DFT results

formula; space group; system; expt.; functional; remark; result
4H-Ag; -; substitutional Sb impurity (SbAg) (site 1 of 2), 1 out of 36; -; MACE-MPA-0 (machine-learned potential); -; substitution energy 0.10 eV
CdCl2-type CoCl2; -; 2D sheet, 1-layer slab; -; r2SCAN+rVV10; -; "average nearest-neighbour interatomic distance 2.427 Å; thickness d from the bottommost to the topmost atom 2.662 Å; unit-cell parameter a 3.516 Å"
MnTlSbI6(11-20); P312; slab thickness = 3.8 Å; -; DFT-HSE06; -; largest atomic spin magnetic moment 4.625 μ_B
Nb3Rh; Pm-3n; W substituting for Nb, 16.7% W; -; DFT-PBEsol; -; density of electronic states g(E) within roughly 0.4 eV on either side of the Fermi level 0.974 states/eV per atom
Ga4Al2PBi5; R3; -; -; DFT-r2SCAN; -; "density ρ 6.554 g/cm³; average nearest-neighbour interatomic distance 2.592 Å; unit-cell parameter a 7.566 Å; lattice parameter c 21.60 Å; Bi–neighbour distance averaged over the 4 closest atoms 2.742 Å"
Y2C electride; R-3m; (10-11) surface, 9.1 Å film; bulk Y2C (R-3m): band gap = 0 eV (metallic, no gap); WC; -; theoretical energy band gap 0.00 eV
Pd2FeSeS; Ima2; -; -; DFT-HSE06; doubtful: it includes the strain energy of another functional's geometry; E_form -0.09 eV per atom
CuZr2Te4; Fd-3m; neutral Zr-on-Cu antisite defect (ZrCu), 28-atom supercell, referenced to the pure elements; -; DFT-r2SCAN; -; ΔEf 0.89 eV
InAg3Mg2(10-10); P-3m1; slab thickness = 8.1 Å; -; DFT-r2SCAN; -; "average nearest-neighbour interatomic distance 2.794 Å; film thickness (nucleus to nucleus) 6.172 Å; separation of the closest pair of atoms 2.767 Å"
Mg2Sc3Ni2; Cmmm; -; -; DFT-r2SCAN; -; "density of electronic states g(E) within roughly 0.2 eV on either side of the Fermi level 0.671 states/eV per atom; near-EF spin polarization 5.96 %; largest atomic spin magnetic moment 0.343 μ_B"
Sn2CdPbTe4(010); C2/m; slab thickness = 4.4 Å; -; DFT-r2SCAN; -; "average nearest-neighbour interatomic distance 2.918 Å; film thickness (nucleus to nucleus) 3.009 Å; separation of the closest pair of atoms 2.864 Å"
In2SeS; Imm2; 2D sheet, 1-layer slab; -; r2SCAN+rVV10; doubtful: it includes the strain energy of another functional's geometry; E_form -0.64 eV per atom
AlPtCo5Mo; Amm2; neutral Co vacancy (VCo) (site 3 of 3), supercell size: 32 atoms; -; DFT-PBEsol; -; "density of electronic states g(E) within roughly 0.4 eV on either side of the Fermi level 1.203 states/eV per atom; near-EF spin polarization -25.28 %; total spin moment ms of the cell 12.81 μ_B; largest atomic spin magnetic moment 0.938 μ_B"
PuOF; P4/nmm; -; -; DFT-HSE06; doubtful; theoretical energy band gap 1.87 eV
Cd2MgSSe2; Imm2; Sb-on-Se substitution (SbSe), 1 out of 10; -; DFT-PBEsol; -; substitution energy 2.63 eV
CdMgSSe(100); Pmn21; slab thickness = 8.3 Å; -; DFT-PBEsol; -; E_vac − E_CBM 3.90 eV
AuTa4C2As; P-6m2; -; -; PET-OMat-S (machine-learned potential); -; frequency of the lowest Γ-point optical mode (negative values denote imaginary frequencies) 61.83 1/cm
ZnAs2; I4122; neutral Zn-on-As antisite, 24-atom cell; -; DFT-r2SCAN; -; "average displacement of first-nearest-neighbor atoms away from the defect site 0.182 Å; greatest distance moved by any host atom 0.326 Å"
Pd8Ir; I4/mmm; -; -; BLYP; -; density of electronic states g(E) within roughly 0.2 eV on either side of the Fermi level 2.040 states/eV per atom
melanothallite (Cu2OCl2); -; -; -; DFT-r2SCAN; -; density of electronic states g(E) within roughly 0.4 eV on either side of the Fermi level 0.681 states/eV per atom
Gd2O3; -; (0001)-cut slab, t ≈ 12 Å, outermost O atoms replaced with S; -; LAK; -; E_vac − E_CBM 5.20 eV
Ag2Pt9Ni3Ir2; I4/mmm; -; -; DFT-r2SCAN; doubtful; "density of electronic states g(E) within roughly 0.4 eV on either side of the Fermi level 1.002 states/eV per atom; enthalpy of mixing ΔH_mix from the P4/mmm end members IrNi6Ag and IrPt6Ag -59.26 meV atom⁻¹"
Zr3HfO8; Cm; neutral Zr vacancy (VZr) (site 3 of 3), supercell size: 36 atoms; -; DFT-r2SCAN; doubtful; "total spin moment ms of the cell 4 μ_B; largest atomic spin magnetic moment 0.910 μ_B"
PtEuGe(001); P213; slab thickness = 12.9 Å; -; DFT-PBEsol; -; net spin moment 2.30 Bohr magnetons per atom
CuBa2Ge2O7; P-421m; -; -; DFT-PBEsol; -; largest atomic spin magnetic moment 0.607 μ_B
AlCuPt2; I4/mmm; neutral Pt vacancy (VPt), supercell size: 32 atoms; -; DFT-HSE06; -; density of electronic states g(E) within roughly 0.4 eV on either side of the Fermi level 0.199 states/eV per atom
NbLaNaKO5; P4/nmm; -; -; DFT-r2SCAN; -; theoretical minimum direct energy gap 4.115 eV
Fe2CoPd3; P4/mmm; (110) surface, 5.6 Å film; -; PET-OMat-S (machine-learned potential); -; specific surface energy 1.84 J/m^2
SnZrS4; Imma; -; -; optB88-vdW; doubtful: the gap is so narrow that the bands may be inverted; me* 0.19 m₀
Ag2GeTe3; Cmc21; -; -; SevenNet-0 (machine-learned potential); -; "shear modulus (VRH average) 6.74 GPa; Hill Young's modulus EH 19.05 GPa; ω_max(Γ) of the simulation cell 211.8 1/cm; Poisson's ratio (Voigt–Reuss–Hill average) 0.413; longitudinal wave speed cL in a polycrystal 2.811 km s⁻¹; vt (polycrystal) 1.083 km s⁻¹"
Rb4OBr2; I4/mmm; -; volume = 36.52 Å³/atom (diffraction); DFT-r2SCAN; -; atomic volume 36.6 A^3/atom
cubic AlLiK2H6; -; -; -; DFT-PBEsol; -; atomic volume 11.5 A^3/atom